MgTeMoO$_{6}$ (No. 18), biaxially strained by +3% in the (001) plane by r2SCAN+rVV10 => atomic volume 13.4 Å³ per atom [experiment: unstrained MgTeMoO6 (P21212): volume = 13.12 Å³/atom (296 K, diffraction)]
Ti5Al11 (P4mm) by OFR2 => atomic volume 15.5 Å³ per atom